DFT results

We ran B3LYP on demicheleite-(Br) (bismuth sulfide bromide) (remark: it relaxed far from the starting structure) and found that its average volume per atom is 37 Å³ per atom. In the lab, it shows a volume of 26.00 Å³/atom (diffraction).
When indium(III) antimonide-I is calculated with optB86b-vdW, the average volume per atom is 35 Å³ per atom. Experiment gives InSb (F-43m) a volume of 34.12 Å³/atom (diffraction).
We ran revPBE+D3 on red lead (Pb$_3$O$_4$) and found that its average volume per atom is 19 Å³ per atom. Measurements on it find a volume of 18.20 Å³/atom (293 K, diffraction).
When Ni2TaAl (space group Fm-3m) is calculated with DFT-r2SCAN, the average volume per atom is 13 Å³ per atom.
We ran r2SCAN+D3 on CuSO4·5H2O (space group P-1) and found that its average volume per atom is 8 Å³ per atom. Experimentally, CuSO4·5H2O (P-1) has a volume of 8.72 Å³/atom (diffraction).
We ran rev-vdW-DF2 on skutterudite cobalt triarsenide and found that its average volume per atom is 17 Å³ per atom. Measurements on it find a volume of 17.26 Å³/atom (diffraction).
We ran r2SCANh on orthorhombic Re$_2$P (space group Pnma) and found that its average volume per atom is 14 Å³ per atom. Experiment gives it a volume of 13.62 Å³/atom (diffraction).
When wurtzite BeO (space group P63mc) is calculated with B3LYP, the average volume per atom is 7 Å³ per atom. Measurements on it find a volume of 6.90 Å³/atom (diffraction).
We ran OFR2 on cubic magnesium silicide (space group Fm$\bar{3}$m) and found that its average volume per atom is 21 Å³ per atom. In experiments on it, the volume is 21.22 Å³/atom (diffraction).
When cubic GdIn$_3$ (space group Pm$\bar{3}$m) is calculated with PBE+D3, the average volume per atom is 24 Å³ per atom.
When cubic uranium trisilicide (space group Pm$\bar{3}$m) is calculated with PET-OMat (a learned potential that was trained on PBE), at its own relaxed structure and not DFT's, the average volume per atom is 16 Å³ per atom. When USi3 (Pm-3m) is measured, the volume is 16.44 Å³/atom (diffraction).
We ran OFR2 on gray arsenic (space group R$\bar{3}$m) and found that its average volume per atom is 21 Å³ per atom. As measured, it has a volume of 21.33 Å³/atom (78 K, diffraction).
We ran MS2 on β-pyrochlore CsOs$_2$O$_6$ and found that its average volume per atom is 15 Å³ per atom.
When Re2C (space group P63/mmc) is calculated with optB86b-vdW, the average volume per atom is 12 Å³ per atom.
When monoclinic Hg$_3$Se$_2$Br$_2$ (space group C2/m) is calculated with r2SCAN0, the average volume per atom is 30 Å³ per atom. Experimentally, it has a volume of 28.79 Å³/atom (diffraction).
We ran revPBE on half-Heusler yttrium platinum antimonide and found that its average volume per atom is 25 Å³ per atom. Experimentally, it has a volume of 23.05 Å³/atom (diffraction).
When tetragonal diiron arsenide (space group P4/nmm) is calculated with revTPSS, the average volume per atom is 12 Å³ per atom. Experimentally, it has a volume of 13.10 Å³/atom (diffraction).
We ran revTPSS on chalcopyrite copper indium sulfide and found that its average volume per atom is 21 Å³ per atom. In experiments on CuInS2 (I-42d), the volume is 21.04 Å³/atom (diffraction).
We ran vdW-DF3-opt2 on rhombohedral AgAsSe$_2$ (space group R$\bar{3}$m) and found that its average volume per atom is 21 Å³ per atom. Experiment gives AgAsSe2 (R-3m) a volume of 22.54 Å³/atom (diffraction).
We ran MS2 on Heusler Mn$_2$VGa and found that its average volume per atom is 12 Å³ per atom. Experimentally, it has a volume of 14.15 Å³/atom (diffraction).
When β-Ga2O3 (space group C2/m) is calculated with LAK, the average volume per atom is 11 Å³ per atom. When Ga2O3 (C2/m) is measured, the volume is 10.44 Å³/atom (273 K, diffraction).
We ran DFT-r2SCAN on orthorhombic BaLa$_2$In$_2$Se$_7$ (space group Pbam) and found that its average volume per atom is 28 Å³ per atom.
We ran vdW-DF-cx on FeSb2O4 (space group P42/mbc) and found that its average volume per atom is 15 Å³ per atom. In the lab, it shows a volume of 15.58 Å³/atom (diffraction).
We ran DFT-PBEsol on orthorhombic nickel sulphate (space group Cmcm) and found that its average volume per atom is 11 Å³ per atom. Experiment gives it a volume of 10.68 Å³/atom (diffraction).
When KEuPSe4 (space group P21/m) is calculated with PBE0, the average volume per atom is 31 Å³ per atom. As measured, it has a volume of 29.30 Å³/atom (173 K, diffraction).
When antifluorite Li2Se (space group Fm-3m) is calculated with B3LYP, the average volume per atom is 18 Å³ per atom. Experiment gives it a volume of 18.05 Å³/atom (diffraction).
We ran DFT-r2SCAN on tetragonal barium tungstate and found that its average volume per atom is 17 Å³ per atom.
When monoclinic mercurous sulphate (space group P2/c) is calculated with BEEF-vdW, the average volume per atom is 19 Å³ per atom. When it is measured, the volume is 16.59 Å³/atom (295 K, diffraction).
We ran rVV10 on Heusler Ni$_2$ZrSn and found that its average volume per atom is 16 Å³ per atom. In the lab, it shows a volume of 15.45 Å³/atom (diffraction).
When zircon-type erbium orthovanadate is calculated with LAK, the average volume per atom is 13 Å³ per atom. Experimentally, it has a volume of 13.17 Å³/atom (diffraction).
We ran SCAN on calcium ferrite-type strontium indate and found that its average volume per atom is 13 Å³ per atom. As measured, SrIn2O4 (Pnma) has a volume of 13.10 Å³/atom (diffraction).
We ran PBE+D3 on MgCu2 (space group Fd-3m) and found that its average volume per atom is 14 Å³ per atom. When it is measured, the volume is 14.42 Å³/atom (diffraction).